| formula | symmetry | system | method | remark | result | observed |
|---|---|---|---|---|---|---|
| Ba<sub>3</sub>O<sub>5</sub>Si | I4/mcm, tetragonal | - | PBE | - | calculated bandgap 3.65 eV | - |
| Pb<sub>2</sub>S<sub>2</sub>SeSn(010) surface | Cm, monoclinic | 6.4 Å slab | PBE0@PBE | - | conduction band minimum below the vacuum level 3.36 eV | - |
| CaClMoS<sub>2</sub> | I-4m2, tetragonal | - | LDA | - | atomic volume 22.8 Å3/atom | - |
| C15 HfZn<sub>2</sub> | - | neutral zinc monovacancy, 24-atom host supercell | PBE | doubtful | D(E) averaged from about 0.4 eV below to about 0.4 eV above E<sub>F</sub> 0.969 states/eV per atom | - |
| AlAs<sub>4</sub>GaIn<sub>2</sub> | Cm, monoclinic | - | PBE | - | cell length a 13.96 Å; b 4.208 Å; cell parameter along the c axis 7.312 Å; D<sub>calc</sub> 4.914 g/cm³; average nearest-neighbor distance 2.533 Å; β angle of the conventional unit cell 99.89 ° | - |
| MoP<sub>4</sub>Ta<sub>2</sub>W | Amm2, orthorhombic | neutral carbon in an interstitial position, 24-atom simulation cell, with respect to the elemental phases | PBEsol | - | ΔE<sub>f</sub> 3.53 eV | - |
| θ-Al<sub>2</sub>O<sub>3</sub> | C2/m, monoclinic | - | PW91 | doubtful: it includes the strain energy of another functional's geometry | heat of formation -3.12 eV per atom | Al2O3 (α, R-3c): formation enthalpy -1669.8 kJ/mol (298 K) |
| Br<sub>2</sub>CrO<sub>2</sub>V | - | 2D sheet | PBE+rVV10L+U | doubtful | net magnetization 0.83 μ_B/atom | - |
| CdTe | - | - | PBEsol | - | atomic volume 34.3 Å3/atom | volume 34.01 Å³/atom (diffraction) |
| chalcopyrite CuGaSe2 | I-42d | (110) surface, 7.8 Å film | LDA | - | conduction band minimum below the vacuum level 4.20 eV | CuGaSe2 (I-42d): electron affinity 4 eV |
| Ce3ZrO8 | Pm-3m | - | r2SCAN | - | transverse acoustic velocity v<sub>T</sub> in polycrystalline form 3.473 km s⁻¹; Debye temperature Θ<sub>D</sub> from the average sound velocity 495.5 K | - |
| CuPt-type In<sub>0.5</sub>Ga<sub>0.5</sub>As(11-20) surface | - | 8.3 Å slab | PBE+D3(BJ) | - | conduction band minimum below the vacuum level 3.91 eV | - |
| AsClFe<sub>2</sub> | P4mm, tetragonal | 2D sheet, 1L nanosheet | LDA | doubtful | work function Φ 5.41 eV | - |
| Ir | - | neutral carbon in an interstitial position, 27-atom host supercell | PBEsol | - | D(E) averaged from about 0.4 eV below to about 0.4 eV above E<sub>F</sub> 0.957 states/eV per atom | - |
| thortveitite-type Lu<sub>2</sub>O<sub>7</sub>Si<sub>2</sub> | - | - | r2SCAN | - | calculated bandgap 5.29 eV | optical gap 7.15 eV (10 K, exciton peak in synchrotron VUV luminescence excitation) |
| In6Te3Se2S | Cm | - | PET-OMat-S+D3(BJ) (machine-learned potential) | without LO-TO splitting | highest optical phonon frequency at Γ 240 1/cm | - |
| C<sub>2</sub>HfN<sub>2</sub>Zr<sub>3</sub> | Cmmm, orthorhombic | - | r2SCAN | doubtful: it includes the strain energy of another functional's geometry | alloy formation enthalpy from the Cmmm parent compounds HfZr<sub>3</sub>N<sub>4</sub> and HfZr<sub>3</sub>C<sub>4</sub> -51.56 meV atom⁻¹ | - |
| ordered ZnSe<sub>0.5</sub>Te<sub>0.5</sub>(11-20) surface | P3m1, trigonal | 8.3 Å slab | PBEsol | - | γ<sub>surf</sub> 0.27 J/m^2 | - |
| Ni<sub>3</sub>PtSi<sub>4</sub> | R3, rhombohedral | neutral silicon-on-platinum antisite, 32-atom simulation cell, with respect to the elemental phases | PET-MAD-S 1.6 (machine-learned potential) | - | ΔE<sub>f</sub> 3.01 eV | - |
| BGaP<sub>2</sub> | P3m1, trigonal | - | PBEsol | doubtful | mean high-frequency relative permittivity 10.50; mean long-wavelength refractive index 3.240 | - |
| As<sub>2</sub>GaIn<sub>2</sub>P | P3m1, trigonal | - | SevenNet-0 (machine-learned potential) | - | heat of formation -0.26 eV per atom | - |
| Ag | - | (111) surface slab, thickness of about 12 Å, with substitution of the outermost Ag by Au | PW91 | - | work function Φ 4.99 eV | - |
| O<sub>3</sub>SnZn | R32, rhombohedral | nitrogen replacing oxygen (site 2 of 2), on 1 of 24 sublattice sites | PBE | - | total spin moment per cell 0.999 μB | - |
| TiNbO4 | Cmmm | (010) surface, 13.4 Å film | LDA | - | work function Φ 4.53 eV | - |
| Ge3Si3C2 | P3m1 | (11-20) surface, 5.0 Å film | PBE | - | D(E) averaged from about 0.2 eV below to about 0.2 eV above E<sub>F</sub> 0.411 states/eV per atom | - |
| Se<sub>2</sub>Sn | - | neutral selenium-on-tin antisite in a sheet, 36-atom host supercell | PBE | - | valence band maximum below the vacuum level 6.04 eV | - |
| ordered W<sub>0.5</sub>Mo<sub>0.5</sub>(100) surface | C2/m, monoclinic | 8.9 Å slab | vdW-DF-cx | - | work function Φ 4.41 eV | - |
| Au<sub>2</sub>Nb<sub>3</sub> | - | (001) surface slab, thickness of about 8 Å, with substitution of the outermost Au by Hg | LDA | doubtful | D(E) averaged from about 0.2 eV below to about 0.2 eV above E<sub>F</sub> 1.019 states/eV per atom | - |
| Ga2Al3P4As | Cm | neutral Ga vacancy (site 1 of 2), 30-atom cell | PBEsol | doubtful: the moment doesn't fit the electron count, so bands are partly filled on this k-mesh | calculated widest band gap in the vicinity of the Fermi level 1.190 eV; calculated gap between the highest occupied and lowest unoccupied levels 0.000 eV | - |
| IrPdSi<sub>2</sub>(100) surface | Pmn2<sub>1</sub>, orthorhombic | 3.5 Å slab | PBEsol | - | γ<sub>surf</sub> 1.67 J/m^2 | - |
| FeB-type HfSi(001) surface | Pnma, orthorhombic | 10.4 Å slab | PBEsol | - | D(E) averaged from about 0.2 eV below to about 0.2 eV above E<sub>F</sub> 0.621 states/eV per atom | - |
| Al<sub>7</sub>AuSc<sub>8</sub> | Fd-3m, cubic | distant dopant pair | CHGNet 0.3.0 (machine-learned potential) | - | pair binding energy (negative = bound) 0.033 eV | - |